Q: What does r2SCANh give for CsBiGeS4 (P21/c)?
A: The theoretical bandgap is 2.89 eV.
In experiments on CsBiGeS4 (monoclinic), the band gap is 2.28 eV.

Q: What does r²SCAN give for A15 Cr3Ga?
A: The Cr spin moment is 2.98 Bohr magnetons.

Task: estimate the r2SCAN+D4 result for CdSiP2 (I-42d).
Answer: bulk modulus 85 GPa
Experiment gives it a bulk modulus of 97 GPa (chalcopyrite).

Q: What does SCAN give for Be4B (tetraberyllium boride) (P4/nmm)?
A: The bulk modulus is 140 GPa.
Measurements on Be4B (P4/nmm) find a bulk modulus of 132 GPa (ceramic, contains BeO and BeB2 impurities and some porosity).

Task: estimate the RPBE result for rock-salt NaCl (Fm-3m).
Answer: theoretical bandgap 5.05 eV
Experiment gives it a band gap of 9.1 eV.

Q: What does PBE0 give for Cs3Nb2AsSe11 (Cc)?
A: The V/N is 33.7 Å3/atom.
In the lab, it shows a volume of 31.08 Å³/atom (diffraction).

Task: estimate the r2SCAN+D3 result for calcite-type FeBO3 (R-3c) (remark: D3 may have made this false; without LO-TO splitting).
Answer: highest Γ-point phonon frequency 1216 cm⁻¹

Q: What does revPBE give for kesterite CZGS?
A: The V/N is 19.6 Å3/atom.

Q: What does rVV10 give for Heusler Ru2MnGa?
A: The Mn spin moment is 2.44 Bohr magnetons.

Task: estimate the r2SCAN0 result for α-lithium nitride.
Answer: V/N 10.7 Å3/atom
When it is measured, the volume is 11.36 Å³/atom (diffraction).

Q: What does BEEF-vdW give for rutile nickel(II) fluoride?
A: The bulk modulus is 99 GPa.
In the lab, it shows a bulk modulus of 120.7 GPa (adiabatic).

Q: What does revPBE give for β-FeB (Pnma)?
A: The elastic constant C33 is 485 GPa, the elastic constant C44 is 201 GPa and the elastic constant C66 is 187 GPa.